bare Ru(0001), reaction Hf(NMe2)4 → Hf(NMe2)3* + NMe2* (Hf(NMe2)4 = tetrakis(dimethylamido)hafnium) at a full inhibitor layer of ethanethiol (bound by EtSH → C2H5S* + ½ H2; 6.3 per nm²), 1.57 nm² cell
functional: r2SCAN+rVV10
remark: not checked against measurements; a structure isn't fully relaxed; from a constrained structure, not a true saddle
transition-state energy relative to the separated reactants: 4.12 eV
transition-state energy relative to the adsorbed state: 4.81 eV
shift of the transition-state energy by the inhibitor, inhibited less uninhibited surface, each at its best site: 7.31 eV

aqueous cleavage of the Si-Si bond of SiH3-SiH3 (a cluster model of silicon) by water (helped by ethylenediamine), associative pathway, 3 additional explicit waters, etchant concentration 1 mol/L
functional: r2SCAN-D4/SMD//B3LYP-D4
remark: this method missed its lab check
relative Gibbs energy of TS4 (2 H transfers, 25 °C, separated reactants taken as zero): 48.9 kJ mol⁻¹
ΔG of the product complex vs. separated reactants (25 °C): -55.3 kJ mol⁻¹

aqueous-phase reaction between HCl and Ge(OH)(GeH₃)₃ forming H₂O and GeCl(GeH₃)₃, pure water as a continuum only, non-dissociated solutes at 1 mol/L
functional: LC-ωPBE-D3(BJ)/SMD//B3LYP-D4
remark: checked against only a few measurements
Gibbs free energy of reaction at 25 °C: -59.4 kJ mol⁻¹

oxidation of the Si-Ge bond in the SiGe cluster model SiH(GeH₃)F-GeH₃ by aqueous peracetic acid, multistep oxidation in 1 M etchant with 3 extra explicit solvent waters
functional: ωB97M-V/SMD//B3LYP-D4
remark: this method missed its lab check; ωB97M-V's barriers for Ge and SiGe are far above those from measured etch rates
free energy of activation ΔG_act (25 °C, max. rise from reactants or any prior minimum): 77.0 kJ mol⁻¹
log10 of the pseudo-first-order Eyring rate constant per bond in s⁻¹ at 25 °C and 1 mol/L etchant: -0.7
log k2 (Eyring, per bond, k2 in M⁻¹ s⁻¹, 25 °C, infinite dilution): -0.7

SiO₂(101) (α-cristobalite, 4.9 single silanols/nm²), band of the antisymmetric N-C stretch of CH3 bonded to N (mixed with the rock of CH3 bonded to N; skeletal bend at HfH bonded to five C, N and O; one mode per cell) at the reacting site after the step O-Hf(C5H5)(NMe2)2* → O-HfH(C5H5)(NMe2)* + MeN=CH2 (earlier: HfCp(NMe2)3 binds at O-H and loses NMe2 as HNMe2), 1.6 nm² supercell
functional: rev-vdW-DF2
remark: the product may have lower forms
average length of the stretching bonds: 1.455 angstrom

aqueous [Si(C2H4NO2)(OH)3], trigonal bipyramidal, singlet, ligand bound by 1 O on N and 1 carbonyl O, protonated at amide N; ligand, in any protonation state: acetohydroxamate
functional: B3LYP-D4/C-PCM with no outer waters
bond length from Si to the ligand's O on N: 1.742 Å
bond length from Si to the ligand's carbonyl O: 1.960 Å
shortest Si–OH bond length: 1.659 angstrom
longest Si–O(hydroxo) distance: 1.688 angstrom

amorphous mixed oxide of indium, gallium and zinc in the atomic proportions 2:1:3, O atom (bonded to 2 Ga and 1 Zn; to 1 In, 2 Ga and 1 Zn without the defect; 2.49 Å from the defect) at an O vacancy (charge +2; the missing O was bonded to 2 In and 2 Zn; nearest metals Zn at 2.5 Å, Zn at 2.5 Å, In at 2.5 Å, In at 3.0 Å and Zn at 3.1 Å)
functional: DFT-r2SCAN
remark: not checked against measurements; a learned potential made the glass; without the cell's charged background, about 0.2 eV higher per unit of positive charge; with the core hole its sign may differ
initial-state ΔBE(O 1s) vs. the O mean in the defect-free film: 0.33 eV
initial-state oxygen 1s core-electron binding energy minus that of the same atom without the defect: 0.05 eV

Al₂La (#227), Cᵢ center
functional: PBEsol + defect scattering theory
remark: not checked against measurements
residual resistivity increase per at.% of defects, dilute limit: 33.3 μΩ cm per at.%

bare amorphous HfO2, inhibitor layer of butanethiol (bound by BuSH → C4H9S* + H*), 1.19 nm² cell
functional: r2SCAN+rVV10
remark: this method missed its lab check on layers' densities and losses; one more molecule would fit; one patch of a glass that a learned potential made
saturated surface coverage, with filling stopped when sites run out or the energy gain per further molecule is more than 0.5 eV below that of the first: 0.8 molecules per nm²

am-InGaZnO₄, O atom (bonded to 1 In, 1 Ga and 1 Zn; 3.55 Å from the defect) at interstitial H (charge -1; as a hydroxyl; nearest metals Zn at 2.2 Å, Ga at 2.4 Å, Ga at 2.6 Å, In at 2.7 Å and Ga at 3.1 Å)
functional: LAK on r2SCAN geometries
remark: such values missed their lab check; a learned potential made the glass; the structure isn't a minimum in HSE06; metals trap two of the electrons, and in HSE06 such forms are almost never as stable as charge +1; includes a lasting rearrangement of the glass
¹⁷O QCC (C_Q): 5.63 MHz

amorphous mixed oxide of indium, gallium and zinc in the atomic proportions 3:2:1, O atom (bonded to 1 In, 1 Ga and 1 Zn; 2.28 Å from the defect) at interstitial H (charge -1; as a hydroxyl; nearest metals Zn at 2.6 Å, Ga at 2.6 Å, In at 2.8 Å, Ga at 2.9 Å and Zn at 3.3 Å)
functional: LAK on r2SCAN geometries
remark: such values missed their lab check; a learned potential made the glass; metals trap two of the electrons, and in HSE06 such forms are almost never as stable as charge +1; includes a lasting rearrangement of the glass
¹⁷O QCC (C_Q): -3.13 MHz

amorphous In-Ga-Zn oxide (In:Ga:Zn = 1:3:6), Zn atom (bonded to 4 O; 3.92 Å from the defect) at an O vacancy holding one H (charge -1; as H on metal; the missing O was bonded to 1 Ga and 3 Zn; nearest metals Zn at 1.4 Å, Zn at 1.4 Å, Zn at 1.6 Å, Zn at 3.4 Å and Zn at 3.4 Å)
functional: HSE06 on r2SCAN geometries
remark: such values missed their lab check; a learned potential made the glass; metals trap two of the electrons, and in HSE06 such forms are almost never as stable as charge +1
⁶⁷Zn quadrupole coupling C_Q (eQV_zz/h): -19.6 MHz

binding of F⁻ to [YF₃(H₂O)₄] in water to give [YF₄(H₂O)₃]⁻ and H₂O
functional: ωB97M-V/SMD//B3LYP-D4 with 12 explicit outer waters
remark: this method missed its lab check; the method's mean absolute error on like measurements is 1.8 log units
binding constant expressed as log10 K at 25 °C: 2.3
standard reaction free energy ΔG° at 25 °C: -13.1 kJ mol⁻¹

product adduct of the vapor-phase abstraction step Ti(CH₃)Cl₃ + H → Ti(CH₃)Cl₂ + HCl, S = 1/2
functional: PBE0-D3(BJ)//ωB97X-D3(BJ)
remark: not checked against measurements
enthalpy minus the summed enthalpies of the isolated reactants, all at 298 K: -57.5 kJ mol⁻¹

wz-AlN:Zn,V with 33.3% Zn and 16.7% V as percentages of all cation sites, zero stress, one Al₂₄Zn₁₆V₈N₄₈ special quasirandom structure (SQS)
functional: DFT (LDA)
remark: not checked against measurements
a-axis lattice parameter: 3.140 angstrom
c-axis lattice parameter: 5.013 angstrom

gaseous SiH2(NH2)2, name: diaminosilane
functional: ωB97M-V without VV10//ωB97X-D3(BJ)
remark: not checked against measurements
mean static electronic polarizability volume α′: 6.88 Å3

copper (#225), stretched along [100] with all other stress components relaxed to a constant 2 GPa hydrostatic tension, stress and strain in excess of their hydrostatic values
functional: DFT-r2SCAN
bond length d of the most stretched Cu–Cu pair at a tensile strain of 0%: 2.537 angstrom
bond length d of the most stretched Cu–Cu pair at a tensile strain of 1%: 2.545 angstrom
bond length d of the most stretched Cu–Cu pair at a tensile strain of 2.5%: 2.557 angstrom
bond length d of the most stretched Cu–Cu pair at a tensile strain of 5%: 2.579 angstrom
bond length d of the most stretched Cu–Cu pair at a tensile strain of 7.5%: 2.603 angstrom
bond length d of the most stretched Cu–Cu pair at a tensile strain of 10%: 2.629 angstrom

reaction iPr-dad* → CH3CH(CH3)NCHCNCH(CH3)CH3* + H* on Co/Si-terminated CoSi(100), iPr-dad: 1,4-diisopropyl-1,4-diazabutadiene
functional: harmonic transition-state theory on optB88-vdW//rev-vdW-DF2
remark: the same calculation in rev-vdW-DF2 missed its lab check on barriers
log10(kf/s⁻¹) at 200 °C: 9.5
log10(kf/s⁻¹) at 300 °C: 10.2
log10(kf/s⁻¹) at 400 °C: 10.7
log10 of the reverse rate constant in s⁻¹ at 300 °C, per site at unit coverages: 7.3
common logarithm of the reaction probability per molecule striking the surface from the gas at 300 °C: 0.0

niobium(IV) oxide (#88)
functional: r2SCAN+rVV10//rev-vdW-DF2
remark: on a k-mesh that can miss the band edges
calculated VBM–CBM gap: 0.5 eV
expt.: NbO2 (distorted rutile (low-temperature tetragonal), I41/a): band gap 0.57 eV (film, 20 nm, FTIR reflectance and transmittance)

pair of neutral He and Nb atoms in vacuum, lowest state found, referenced to the free atoms
functional: scalar-relativistic CCSD(T)
remark: not checked against measurements
interatomic potential at 0.07 Å: 9746.8 eV
interatomic potential at 0.1 Å: 5696.1 eV
interatomic potential at 0.125 Å: 3946.1 eV
interatomic potential at 0.15 Å: 2859.2 eV
interatomic potential at 0.2 Å: 1661.6 eV
interatomic potential at 0.25 Å: 1074.0 eV

(110) surface of molybdenum with a 2×1 superstructure of oxygen in threefold hollows at half-monolayer coverage, surface Mo atom (bonded to 2 O and 10 Mo, and to C of the adsorbate; 1.1 Å below the adsorbate-free surface's top heavy atom) beside reacted ZnEt2 (split into C2H5Zn (on Mo) and C2H5 (on Mo)), adsorbate coverage of 0.89 per nm²
functional: RPBE ΔSCF on r2SCAN+rVV10 geometries
remark: its lab check passed, but had no case like this; other products may be lower
Mo 3d5/2 binding energy (referenced to the Fermi level, calibrated to one measured line): 228.32 eV
Mo 3d5/2 chemical shift referenced to the substrate's own Mo 3d5/2 line: 0.43 eV

gallium(III) arsenide (#216), screw-oriented perfect dislocation, Burgers vector 1/2⟨110⟩, line along ⟨110⟩, core structure: shuffle set, in the middle of a six-membered ring, dipole array with cores 20 Å apart
functional: HSE06 on r2SCAN geometries
remark: not checked against measurements
total dislocation energy per unit length, core plus elastic: 0.837 eV/Å

scission of chemisorbed Co(NO) into adsorbed Co and adsorbed NO on Al/Co-terminated CoAl(110)
functional: harmonic transition-state theory on RPBE//rev-vdW-DF2
remark: the saddle has no imaginary mode on a rigid slab; may include the slab's own magnetism; an earlier saddle may be higher
log10(kf/s⁻¹) at 200 °C: 6.3
log10(kf/s⁻¹) at 300 °C: 7.3
log10(kf/s⁻¹) at 400 °C: 8.0

amorphous Ga2O3, Ga atom (neighbours O at 1.84, 1.85 and 1.86 Å; nearest metal Ga at 2.94 Å; 1.66 Å from the defect) with the most spin in its sphere at an O vacancy (charge +1; the missing O was bonded to 3 Ga; nearest metals Ga at 1.7 Å, Ga at 1.8 Å, Ga at 2.1 Å, Ga at 3.1 Å and Ga at 3.1 Å)
functional: HSE06 on r2SCAN geometries
remark: not checked against measurements; a learned potential made the glass; this method's Ga and In couplings were 30 to 70% too small in two measured radicals; the isotropic part lacks core polarization; this form is never the stable one in HSE06
⁶⁹Ga Fermi-contact hyperfine constant: 2500 MHz
principal ⁶⁹Ga hyperfine coupling constant of smallest magnitude: 2426 MHz
principal ⁶⁹Ga hyperfine coupling constant of intermediate magnitude: 2427 MHz
principal value of A(⁶⁹Ga) with the largest magnitude: 2648 MHz

hydroxylated α-Al₂O₃(0001) (15.3 bridging OH/nm²), ordered monolayer of the aminosilane C22H49NSi (O-H* + R-SiMe2(NMe2) → O-SiMe2R* + HNMe2, R = octadecyl), areal density 3.41 nm⁻², 2-molecule supercell
functional: rev-vdW-DF2
remark: not checked against measurements
grafting energy per molecule from the vapour onto the ungrafted surface (favourable when negative): -0.74 eV
reaction energy per unit area relative to the uncoated surface and gas-phase molecules (negative = favorable): -2.5 eV/nm²

amorphous mixed oxide of indium, gallium and zinc in the atomic proportions 3:1:1, In atom (bonded to 5 O; to 6 O without the defect; 2.41 Å from the defect) at an O vacancy holding one H (charge +1; as H on metal; the missing O was bonded to 2 In and 2 Zn; nearest metals Zn at 2.0 Å, In at 2.1 Å, In at 2.4 Å, Zn at 2.6 Å and Zn at 3.1 Å)
functional: DFT-r2SCAN
remark: such values missed their lab check, which had only other elements; a learned potential made the glass
¹¹⁵In NQCC (C_Q): 297 MHz
asymmetry parameter η of the electric field gradient tensor: 0.47

gas-phase reaction SeMe(vinyl) → SeMe + vinyl
functional: ωB97M(2)//PBE0-D3(BJ)
remark: not checked against measurements
DH_298 (bond dissociation enthalpy): 314.0 kJ mol⁻¹

the reaction TiI4* → TiI3* + I* on Si-terminated C54-TiSi2(111) precovered with 17.6 Ti per nm², 1.36 nm² cell
functional: optB88-vdW//rev-vdW-DF2
remark: the same calculation in rev-vdW-DF2 missed its lab check on clean surfaces' barriers; the clean surface's value is doubtful
ETS(covered) − ETS(clean), both relative to the gas phase: -4.87 eV

4H-carborundum, Y_C center, 2a site, CN = 4 (Si), d_avg = 1.89 Å
functional: DFT-HSE06
remark: the host's gap may be too narrow; not checked against measurements
(-/+) charge transition level above the VBM: 2.54 eV
(-/+) charge transition level below the CBM: 0.60 eV

bond-breaking step that turns adsorbed CH₃C(CH₂)NC(CH₃)N into adsorbed CH₃C(CH)NC(CH₃)N plus hydrogen adatom on Al/Ni-terminated NiAl(110)
functional: harmonic transition-state theory on optB88-vdW//rev-vdW-DF2
remark: the same calculation in rev-vdW-DF2 missed its lab check on barriers
log10(kf/s⁻¹) at 200 °C: 4.2
log10(kf/s⁻¹) at 300 °C: 5.5
log10(kf/s⁻¹) at 400 °C: 6.5
log10 of the reverse rate constant in s⁻¹ at 300 °C, per site at unit coverages: 6.7

CsCl-type YAu, DFT-r2SCAN optimised crystal structure
functional: PBEsol + Boltzmann transport with a constant mean free path
remark: the same calculation in r2SCAN missed its lab check
ordinary Hall coefficient R0 in the weak-field limit at 295 K (negative for electron-like carriers): 0.859 ×10⁻¹⁰ m³/C

gaseous Nb(OH)3⁻, doublet, anion of: trihydroxoniobium
functional: PBE0-D3(BJ)//ωB97X-D3(BJ)
Eel(quartet) − Eel(doublet): 0.02 eV